DFT results

Task: estimate the r2SCAN+rVV10 result for the (101) face of alpha-diplatinum silicide.
Answer: work function Φ 5.01 eV
In experiments on Pt2Si (I4/mmm), the work function is 5.17 eV (photoemission in ultrahigh vacuum).

Q: What does r2SCAN give for the (0001) face of Li2Lu2Cu2P3 [P-3m1]?
A: The work function Φ is 1.57 eV.

Task: estimate the r2SCAN+rVV10 result for the (331) face of BaPd [Fm-3m].
Answer: work function Φ 2.11 eV

Q: What does r2SCAN+rVV10 give for the (110) surface of LiCu [Pm-3m]?
A: The work function Φ is 3.28 eV.

Q: What does r2SCAN give for the (210) face of NaAuSn [Pnma]?
A: The work function Φ is 3.69 eV.

Q: What does r2SCAN give for the (311) face of C15 SrPd2?
A: The work function Φ is 3.16 eV.

Task: estimate the PBE result for the (001) face of LaZrAs [P4/nmm].
Answer: work function Φ 2.43 eV

Q: What does r2SCAN give for the (10-17) face of YThN2 [R-3m]?
A: The work function Φ is 2.41 eV.

Task: estimate the r2SCAN+rVV10 result for the (101) surface of BaPd2Ge2 [I4/mmm].
Answer: work function Φ 4.19 eV

Q: What does r2SCAN give for the (001) face of CrIr [Pmma] (no spin)?
A: The work function Φ is 5.02 eV.

Task: estimate the r2SCAN+rVV10 result for the (0001) face of Mg2PtSi [P6_3/mmc].
Answer: work function Φ 2.29 eV

Q: What does r2SCAN+rVV10 give for the (211) surface of Ti3Pt [Pm-3n]?
A: The work function Φ is 3.78 eV.

Task: estimate the r2SCAN result for the (001) surface of ZrVP [Pnma].
Answer: work function Φ 3.80 eV

Q: What does r2SCAN give for the (001) face of Ni3Sb2Se2 [C2/m] (no spin)?
A: The work function Φ is 4.74 eV.

Task: estimate the r2SCAN result for the (100) face of YRhSb [F-43m].
Answer: work function Φ 3.75 eV

Task: estimate the r2SCAN+rVV10 result for the (001) face of Ac2RuAl [Pmmn].
Answer: work function Φ 2.51 eV

Task: estimate the r2SCAN result for the (10-10) surface of Mg3Au [P63/mmc].
Answer: work function Φ 3.28 eV

Q: What does PBE give for the (001) surface of LiBaCuGe [P21/m]?
A: The work function Φ is 2.02 eV.

Q: What does r2SCAN+rVV10 give for the (100) surface of KPd3Si [Pm-3m]?
A: The work function Φ is 2.93 eV.

Q: What does r2SCAN give for the (221) surface of SrPd3 [Pm-3m]?
A: The work function Φ is 3.23 eV.

Q: What does r2SCAN give for the (110) face of AcGaSi [I4_1md]?
A: The work function Φ is 3.27 eV.

Q: What does r2SCAN give for the (10-10) face of Ta6N2H [P-31m]?
A: The work function Φ is 3.72 eV.

Task: estimate the PBE result for the (211) surface of Th2Sn [I4/mcm].
Answer: work function Φ 3.60 eV

Q: What does r2SCAN+rVV10 give for the (100) surface of Ba3RhO [Pnma]?
A: The work function Φ is 2.43 eV.

Task: estimate the r2SCAN result for the (100) face of Pd6P [I4/mmm].
Answer: work function Φ 4.81 eV

Task: estimate the PBE result for the (110) surface of La2AsTe [P4/mmm].
Answer: work function Φ 2.97 eV

Task: estimate the r2SCAN result for the (0001) face of Ba2SrPd2 [R-3m].
Answer: work function Φ 2.30 eV

Task: estimate the r2SCAN result for the (0001) surface of LiNb2O4 [P-3m1].
Answer: work function Φ 6.96 eV

Q: What does r2SCAN give for the (101) face of Th2CN [I4_1/amd]?
A: The work function Φ is 1.81 eV.

Task: estimate the r2SCAN result for the (111) surface of CsCl-type LaAg [Pm-3m].
Answer: work function Φ 2.78 eV

Task: estimate the PBE result for the (0001) face of LaThTc3Os [P-3m1].
Answer: work function Φ 2.43 eV

Task: estimate the r2SCAN result for the (0001) face of HgTiTe2 [P6_3/mmc] (another cut).
Answer: work function Φ 5.03 eV